1. zinc-blende InN(110) surface, film thickness 12.5 Å: r²SCAN electron affinity (EA) 4.83 eV [measured: InN (P63mc): electron affinity 5.8 eV (approximate value)]
2. hexagonal Co3Si(0001) surface (P6_3/mmc, #194), film thickness 3.9 Å: LDA (remark: doubtful: it includes the strain energy of another functional's geometry) γ_surf 2.31 J/m^2
3. trigonal InGaAs2 (P3m1, #156), neutral arsenic antisite on the indium site, 36-atom supercell, elemental reference states: PET-OMat-S (machine-learned potential) E_f 1.33 eV
4. orthorhombic Ta2O5 (Pmmn, #59), nitrogen-for-oxygen substitution (site 3 of 3), 5% N-doped: PBEsol (remark: doubtful) total spin moment per cell 1.001 μB, largest on-site spin moment 0.456 μB
5. trigonal Zn2SeTe (P3m1, #156), neutral tellurium self-interstitial, periodic cell with 36 atoms: PBEsol calculated largest energy gap near the Fermi level 0.271 eV, calculated ε(lowest unoccupied) − ε(highest occupied) 0.271 eV [measured: undoped ZnSe0.5Te0.5 (alloy, F-43m): band gap 2.12 eV]
6. triclinic Na4SnO4 (P-1, #2), neutral tin-site vacancy, periodic cell with 36 atoms: B3LYP calculated ε(lowest unoccupied) − ε(highest occupied) 2.496 eV, total spin moment per cell 4 μB, largest on-site spin moment 0.894 μB
7. trigonal CoNiCu2Al6(11-20) surface (P3m1, #156), film thickness 6.1 Å: r²SCAN (remark: doubtful: it includes the strain energy of another functional's geometry) γ_surf 1.69 J/m^2
8. trigonal Mg2Zn4S3Se3 (P3m1, #156), gallium-for-zinc substitution (site 2 of 4), 1 of 12 replaced: PBEsol (remark: doubtful: the moment doesn't fit the electron count, so bands are partly filled on this k-mesh) total spin moment per cell 0.875 μB, largest on-site spin moment 0.240 μB
9. orthorhombic IrNiSi2 (Pmc2_1, #26): PBE ΔEf -0.60 eV atom⁻¹
10. tetragonal YFe2B2(100) surface (I4/mmm, #139), film thickness 5.4 Å: PBE mean density of states in a window of roughly ±0.2 eV centred on EF 0.626 states/eV per atom, spin polarization near EF -28.77 %, largest on-site spin moment 1.735 μB
11. orthorhombic YVSi2(010) surface (Pmc2_1, #26), film thickness 5.4 Å: SevenNet-l3i5 (machine-learned potential) γ_surf 1.33 J/m^2
12. Ga2AlBi3 (P3m1), Tl substituting for Al, 1 in 4: PBEsol mean density of states in a window of roughly ±0.4 eV centred on EF 0.117 states/eV per atom
13. TiIrO4 (Cmmm): r²SCAN mean density of states in a window of roughly ±0.2 eV centred on EF 0.372 states/eV per atom
14. C54 TiGe2 (Fddd, #70): PBE mean density of states in a window of roughly ±0.2 eV centred on EF 0.339 states/eV per atom
15. trigonal YAgSe2 (P3m1, #156): PET-OMAD-S+D3(BJ) (machine-learned potential) volume per atom 24.3 A^3/atom
16. baddeleyite (ZrO2), niobium-for-zirconium substitution, 25% Nb-doped: mBJ total spin moment per cell 1 μB, largest on-site spin moment 0.878 μB
17. MgCdZn2O4 (Pmm2), Ga substituting for Cd, under -3% of biaxial strain in the (100) plane ({100} on the underlying tetragonal axes), 1 in 4: LDA lattice constant a 3.348 angstrom, b-axis length 6.398 angstrom, c-axis lattice parameter 4.461 angstrom, average distance from the impurity site to the 4 nearest atoms 1.861 angstrom, change in cell volume per atom -0.727 %
18. tetragonal CoNi2S4 (I4_1/amd, #141), neutral carbon interstitial, 28-atom supercell, elemental reference states: r²SCAN (remark: doubtful: it includes the strain energy of another functional's geometry) E_f 3.56 eV
19. β-Ga2O3 (C2/m), (100) surface, 17.9 Å film: LDA calculated energy band gap 2.29 eV [measured: bulk Ga2O3 (β, C2/m): optical gap 4.7 eV (single crystal, (100) face, UV transmission)]
20. TiN(110) surface, film thickness 9.0 Å: PBE workfunction 3.07 eV [measured: TiN (Fm-3m): work function 4.7 eV]
21. trigonal Ga3AsSb2 (P3m1, #156), germanium-for-antimony substitution (site 2 of 2), 12.5% Ge-doped: PBE lattice constant a 4.255 angstrom, c-axis lattice parameter 10.49 angstrom, average distance from the impurity site to the 4 nearest atoms 2.485 angstrom, change in cell volume per atom -1.904 %
22. tetragonal La2Si3N4O3(100) surface (P-42_1m, #113), film thickness 3.9 Å: PBEsol ionization potential (IP) 4.54 eV
23. monoclinic Zr3Ti4PdSi8 (Pm, #6): LDA (remark: doubtful: it includes the strain energy of another functional's geometry) ΔEf -0.76 eV atom⁻¹
24. Ba2ZrS4 (I4/mmm), (100) surface, 9.9 Å film: HSE06@PBE calculated minimum direct band gap 2.545 eV
25. tetragonal Al2AsSb (P-4m2, #115), tellurium-for-arsenic substitution, 1 of 8 replaced: PBEsol lattice constant a 4.228 angstrom, c-axis lattice parameter 5.877 angstrom, average distance from the impurity site to the 4 nearest atoms 2.746 angstrom, change in cell volume per atom 1.427 %
26. monoclinic Ni3Sb4(001) surface (C2/m, #12), film thickness 15.7 Å: PBEsol mean density of states in a window of roughly ±0.2 eV centred on EF 0.536 states/eV per atom
27. hexagonal SrAlSi (P-6m2, #187), gallium-for-aluminum substitution, 1 of 8 replaced: r²SCAN energy of substitution -0.23 eV
28. rhombohedral Ti2N2ClBr (R3m, #160), 2D sheet, number of layers: 3: PBE+D3(BJ) energy of cleavage 0.36 J/m^2
29. monoclinic YNbO4(100) surface (P2_1, #4), film thickness 15.6 Å: MACE-MPA-0 (machine-learned potential) γ_surf 0.85 J/m^2
30. α-PtO2 (P-3m1): PBE+D3(BJ) volume per atom 11.8 A^3/atom
31. monoclinic WSeS (C2/m, #12), 2D sheet, number of layers: 3: PBE0@PBE calculated energy band gap 2.21 eV [measured: WSeS (P3m1): optical gap 1.89 eV (film, 1 layer, 4 K, reflectance contrast and photoluminescence)]
32. triclinic Al4In2WO12 (P1, #1): r²SCAN hole effective mass (harmonic mean over directions) 1.565 m₀, E_mix (ref. Al6WO12 and In6WO12, both R-3) 40.77 meV atom⁻¹